| Crystal | Space group | Case | Functional | Remark | Result | expt. |
|---|---|---|---|---|---|---|
| Ag2GaBSe4 | I-42m | - | r2SCAN | - | calculated band gap 0.36 eV | - |
| Mn2Cu9Sb | P4/mmm, no. 123 | constrained to the Mn2Ni9Sb lattice | PBEsol | - | net magnetic moment 0.65 μB per atom | - |
| SrNiF6 | R-3, no. 148 | - | PBEsol | - | bulk modulus 26 GPa | - |
| AgCu2Al4 | R-3m, no. 166 | at 6 GPa | OFR2 | - | density of states within about 0.2 eV of the Fermi level 0.270 states/eV per atom | - |
| Mn3Fe3PdNi | Cmcm, no. 63 | - | MACE-MPA-0 (machine-learned potential) | - | volume 12.7 Å³ per atom | - |
| Ru2PtAgAl6 | Amm2, no. 38 | - | r2SCAN | - | formation energy -0.63 eV per atom | - |
| Sr2W2N5 | C2/m, no. 12 | - | MS-PBEl | - | density of states within about 0.2 eV of the Fermi level 0.147 states/eV per atom | - |
| FeGe2 | I4/mcm | +1% uniaxial strain along [100] | PBEsol | - | volume 13.9 Å³ per atom | - |
| TaTiCo6 | Pmm2, no. 25 | biaxial ε∥ = -1%, (001) plane | PET-OMat-S (machine-learned potential) | - | energy relative to the unstrained cell 2.440 meV/atom; mean in-plane stress, positive in tension -3.429 GPa | - |
| cadmium gallium telluride | P-42m, no. 111 | - | r2SCAN | - | onset of strong absorption (10 per μm) 2.154 eV; reflectance at 589 nm 30.99 %; refractive index at 589 nm 3.452; extinction coefficient at 589 nm 0.434; refractive index at 193 nm 1.442; extinction coefficient at 193 nm 2.285 | CdGa2Te4 (I-4): refractive index 3 (spectroscopic ellipsometry) |
| Mg3Zr2TaZn3Sn3 | P-1, no. 2 | ordered P-1 structure with 44% unlike-atom pairs | r2SCAN+rVV10 | - | density of states within about 0.4 eV of the Fermi level 0.410 states/eV per atom | - |
| Ga2InPAs2 | P3m1, no. 156 | biaxial ε∥ = -3%, (0001) plane | N12-SX | - | calculated band gap 1.13 eV | - |
| CaScAu2Ge2 | P-3m1 | - | SCAN | doubtful: it includes the strain energy of another functional's geometry | formation energy -0.90 eV per atom | - |
| NbAgGe2 | P4/nmm, no. 129 | - | r2SCAN | - | density of states within about 0.2 eV of the Fermi level 0.315 states/eV per atom; shear modulus (Hill average) 63.68 GPa; Young's modulus (Hill average) 165.1 GPa; elastic constant C11 219.9 GPa; elastic constant C12 138.2 GPa; elastic constant C13 83.64 GPa | - |
| BaZr4O9 | Pmmn, no. 59 | - | HSE06 | - | calculated band gap 6.03 eV | - |
| CsAuMnTe2 | Cmme | spins parallel | SOGGA11 | - | net magnetic moment 1.00 μB per atom | - |
| Co6Al2BC | R-3m, no. 166 | - | r2SCAN | - | formation energy -0.17 eV per atom | - |
| β-cristobalite-type germanium dioxide | I-42d, no. 122 | - | PBEsol | - | calculated smallest direct gap 4.018 eV | GeO2 (rutile, P42/mnm): band gap 4.68 eV |
| CNH6F | R3m, no. 160 | - | LDA | - | calculated smallest direct gap 6.436 eV | - |
| C13H6S12 | P-1, no. 2 | - | rVV10 | - | hole mass (harmonic mean over directions) 1.158 m_e | - |
| ordered AlP0.4As0.6 | I-4m2, no. 119 | - | B3PW91 | - | calculated smallest direct gap 2.715 eV | - |
| BaMoS3 | Pm-3m | - | r2SCAN | - | formation energy -1.31 eV per atom | - |
| Zn2In2GaGe | P1, no. 1 | - | HSE06 | - | formation energy 0.10 eV per atom | - |
| Ru13Sn3 | Pm-3m, no. 221 | - | PBEsol | - | net magnetic moment 0.40 μB per atom | - |
| K2Ge2Se5 | P21/c | - | PBEsol | - | volume 31.6 Å³ per atom | volume 31.09 Å³/atom (100 K, diffraction) |
| Sn6S5 | C2/m, no. 12 | constrained to the Pb6S5 lattice | HSE06 | - | density of states within about 0.4 eV of the Fermi level 0.277 states/eV per atom | - |
| W4IrPt3 | Fmm2, no. 42 | under uniaxial strain of +1.6% in the [010] direction | PET-OMat-S (machine-learned potential) | - | volume 15.6 Å³ per atom | - |
| rock-salt TlCl | Fm-3m | +2% biaxial strain in the (110) plane | PET-OMat-S (machine-learned potential) | - | energy relative to the unstrained cell 2.309 meV/atom; mean in-plane stress, positive in tension 0.512 GPa | - |
| AgSc4AlSe8 | P-42m, no. 111 | - | r2SCAN | - | hole mass (harmonic mean over directions) 1.184 m_e; shear modulus (Hill average) 8.31 GPa; Young's modulus (Hill average) 22.26 GPa; elastic constant C11 33.60 GPa; elastic constant C12 20.57 GPa | - |
| ScCu7O12 | Im-3, no. 204 | biaxial ε∥ = +1.5%, (110) plane | optPBE-vdW | - | density of states within about 0.4 eV of the Fermi level 0.430 states/eV per atom | - |
| Ba2NiP2 | I4/mmm | - | SCAN+rVV10 | - | net magnetic moment 0.40 μB per atom | - |
| La6BiSbO6 | Cm, no. 8 | - | r2SCAN | - | formation energy -3.11 eV per atom | - |